Task: estimate the SevenNet-0 (machine-learned potential) result for trigonal GaTaCGe (P3m1) ((0001) plane strained biaxially by +2%) (remark: doubtful: it relaxed to a cell whose proportions differ from the given one's by over 8%).
Answer: V/N 17 Å³/atom

Q: What does MACE-MPA-0 (machine-learned potential) give for Cs2RbTaSe8 (I-42m) (remark: doubtful: it relaxed to a cell whose proportions differ from the given one's by over 8%)?
A: The V/N is 36 Å³/atom.

Task: estimate the PET-OMAD-S+D3(BJ) (machine-learned potential) result for cubic CsRbSnI6 (F-43m) (+2.25% uniaxial deformation along [111]).
Answer: V/N 39 Å³/atom

Q: What does optB88-vdW give for BP (Fmm2)?
A: The V/N is 17 Å³/atom.
In the lab, BP (F-43m) shows a volume of 11.77 Å³/atom (diffraction).

Task: estimate the rSCAN result for hexagonal Li3As (P6_3/mmc).
Answer: V/N 16 Å³/atom
As measured, it has a volume of 16.27 Å³/atom (diffraction).

Q: What does PBEsol give for trigonal Ru3Co6Cu5 (P3m1) (+1% uniaxial deformation along [0001])?
A: The V/N is 12 Å³/atom.

Task: estimate the CHGNet 0.3.0 (machine-learned potential) result for trigonal Sc2GaAlN4 (P3m1) ((0001) plane strained biaxially by -0.8%).
Answer: V/N 13 Å³/atom

Q: What does GFN1-xTB (tight binding) give for orthorhombic NbRu3O8 (Cmmm) (-3% uniaxial deformation along [100]) (remark: doubtful: it relaxed to a cell whose proportions differ from the given one's by over 8%)?
A: The V/N is 11 Å³/atom.